Simulation summary

formula  space group  case  experimental value  theory  remark  result
InGa2Se3  -  Ge substituting for In (site 2 of 2) in a sheet, 25% Ge  -  DFT-PBEsol  -  theoretical widest gap near the Fermi level 1.379 eV; theoretical gap between filled and empty levels 0.000 eV
trigonal ordered WSe1.5Te0.5  P3m1  -  -  r2SCAN+rVV10  -  theoretical widest gap near the Fermi level 0.842 eV; theoretical gap between filled and empty levels 0.842 eV
trigonal ordered GaTe0.25Se0.75  P3m1  neutral Te vacancy defect (Vac_Te), 32-atom host supercell  -  PBE0@PBE  -  theoretical widest gap near the Fermi level 1.136 eV; theoretical gap between filled and empty levels 1.136 eV
monoclinic ordered Mg0.5Zn0.5O  P2  -  Mg0.5Zn0.5O (alloy): band gap = 4.5 eV (film, metastable solid solution)  mBJ  -  theoretical widest gap near the Fermi level 3.778 eV; theoretical gap between filled and empty levels 3.778 eV
orthorhombic ScPb2TaO6  Amm2  neutral Pb vacancy defect (Vac_Pb), 30-atom host supercell  -  DFT (r2SCAN)  -  theoretical widest gap near the Fermi level 2.230 eV; theoretical gap between filled and empty levels 0.956 eV
orthorhombic ordered Ge0.5Si0.5O2  C222_1  neutral Si vacancy defect (Vac_Si), 24-atom host supercell  -  HSE06@PBE  doubtful  theoretical widest gap near the Fermi level 2.830 eV
orthorhombic ordered WS1.5Se0.5  Pmm2  W-site Cr (Cr_W) (site 3 of 4), 1 out of 8  -  DFT-PBE  -  theoretical widest gap near the Fermi level 0.507 eV; theoretical gap between filled and empty levels 0.507 eV
monoclinic Ta2O5  C2/m  Ta-site Sn (Sn_Ta), doped with 12.5% tin  undoped Ta2O5 (Amm2): band gap = 4.0 eV (powder, diffuse reflectance)  DFT (r2SCAN)  -  theoretical widest gap near the Fermi level 2.432 eV; theoretical gap between filled and empty levels 1.670 eV
cubic BaSnO3  Pm-3m  Fe substituting for Sn, 25% Fe  undoped BaSnO3 (perovskite, Pm-3m): band gap = 3.1 eV  hybrid DFT (HSE06)  doubtful  theoretical widest gap near the Fermi level 2.302 eV
ScIn3AlN5  R3m  C substituting for N (site 5 of 5), 1 in 15  -  hybrid DFT (HSE06)  doubtful  theoretical widest gap near the Fermi level 0.843 eV
orthorhombic ordered Sn0.5Si0.5O2  C222_1  neutral Si vacancy defect (Vac_Si), 24-atom host supercell  -  WC  -  theoretical widest gap near the Fermi level 0.607 eV; theoretical gap between filled and empty levels 0.607 eV
trigonal Sc2AlN3  P-3m1  neutral Al vacancy defect (Vac_Al), 24-atom host supercell  -  DFT-PBE  -  theoretical widest gap near the Fermi level 0.761 eV; theoretical gap between filled and empty levels 0.000 eV